First-principles data

Crystal & Space group & System & Method & Result & expt. \\
\hline
InSb-I & - & Pb replacing In, sublattice concentration 1/16 & PBE & cell parameter a 6.665 Å; average distance from the dopant site to its 4 nearest neighbors 3.008 Å; change in cell volume per atom 1.310 % & - \\
ordered Ta$_{0.6}$Nb$_{0.4}$C & R$\bar{3}$m & neutral Ta monovacancy (site 2 of 2), 40-atom supercell, referenced to the pure elements & r²SCAN & defect formation energy 4.52 eV & - \\
HfGeSi$_4$N$_8$ & Pm & neutral Si monovacancy (site 2 of 4), 42-atom host supercell & PBEsol & average displacement of first-nearest-neighbor atoms away from the defect site 0.104 Å; max. displacement of host atoms 0.233 Å & - \\
wurtzite AlAs & - & - & PBEsol & V/N 22.9 Å³/atom & AlAs (F-43m): volume 22.67 Å³/atom (diffraction) \\